First-principles data

## Al4Cr3 (No. 139), under biaxial strain of -2.4% in the (001) plane
SCAN+rVV10 results
electronic DOS in a window of about ±0.2 eV centered on the Fermi energy: 0.323 states/eV per atom
spin polarization near the Fermi level: -15.86 %
largest single-site spin moment (m_max): 2.232 μB

## Ga2CoHf (No. 63)
PET-OMat-S (machine-learned potential) results
atomic volume: 15.3 Å³ per atom
measured: Ga2CoHf (I4mm): volume = 15.17 Å³/atom (diffraction)

## TiAgAl (P63/mmc)
SG4 results
ΔH_f: -0.19 eV/atom

## PtRu3Zr2Si2Ge (No. 38)
BEEF-vdW results
atomic volume: 15.7 Å³ per atom

## GaMg2SbN4 (No. 6)
GGA-PBEsol results
theoretical band-gap energy: 0.56 eV

## Zn2Co3Nb (No. 123)
GGA-PBEsol results
ΔH_f: -0.10 eV/atom

## C52H46O4 (P-1), at 1 GPa
PET-MAD-S 1.6+D3(BJ) (machine-learned potential) results
lowest ω_opt(Γ) (< 0 if imaginary): 39.96 cm^-1

## B3AlP3As (Pmm2)
LAK results
atomic volume: 14.4 Å³ per atom

## FeOsLa2Si4 (No. 38)
r2SCAN meta-GGA results
electronic DOS in a window of about ±0.2 eV centered on the Fermi energy: 0.512 states/eV per atom

## AlPtCoTi (No. 119)
SevenNet-0 (machine-learned potential) results
lowest ω_opt(Γ) (< 0 if imaginary): 89.34 cm^-1

## Mn7Si (No. 225)
PET-OMat-S (machine-learned potential) results
remark: without LO-TO splitting
ω_max(Γ): 359 cm^-1

## AlGaIn5N7 (No. 160), uniaxial [0001] strain of -1.5%
GFN1-xTB (tight binding) results
atomic volume: 13.2 Å³ per atom